Calculated properties

| compound | space group | system | method | remark | result | lab value |
|---|---|---|---|---|---|---|
| A15 Ti3Sb | - | - | DFT (PBE) | - | volume per atom 17.8 A^3/atom | volume = 17.76 Å³/atom (diffraction) |
| Hg5 S3 Se2 | R3m | - | DFT-LDA | - | bulk elastic modulus 61 GPa | - |
| rocksalt GeSe | - | - | DFT (PBEsol) | - | volume per atom 21.4 A^3/atom | GeSe (Pnma): volume = 22.91 Å³/atom (diffraction) |
| Ge1 O8 Si1 Zr2 | P-4m2 | +3% equibiaxial strain in (100) | DFT-LDA | - | strain energy per atom 14.11 meV per atom; average in-plane stress (σ_xx + σ_yy)/2 (tensile > 0) 3.260 GPa | - |
| CaCu5-type LaCu5 | - | - | WC | doubtful: it includes the strain energy of another functional's geometry | formation energy from the elements -0.14 eV atom⁻¹ | formation enthalpy = -75.7 kJ/mol, or -0.131 eV/atom (298 K) |
| Zr2CO | R-3m | - | SevenNet-l3i5 (machine-learned potential) | - | volume per atom 12.9 A^3/atom | - |
| Al1 In1 N1 Sb1 | P-4m2 | - | PBEsol+D3 | doubtful: it includes the strain energy of another functional's geometry | formation energy from the elements -0.06 eV atom⁻¹ | - |
| Ir3 Rh1 | C2/m | - | DFT (PBEsol) | - | average DOS within approximately ±0.2 eV of the Fermi level 0.972 states/eV per atom | - |
| L12 TiPd3 | Pm-3m | - | MACE-MPA-0 (machine-learned potential) | - | volume per atom 15.1 A^3/atom | volume = 13.94 Å³/atom (diffraction) |
| CdI2-type PtSe2 | - | - | r²SCAN+rVV10 | doubtful: it includes the strain energy of another functional's geometry | formation energy from the elements -0.43 eV atom⁻¹ | - |
| Mo1 S8 W3 | P-6m2 | - | DFT (PBE) | - | conduction-band effective mass 0.59 m₀ | - |
| In1 N5 Sc3 Y1 | Cmcm | - | DFT (PBEsol) | - | formation energy from the elements -1.53 eV atom⁻¹ | - |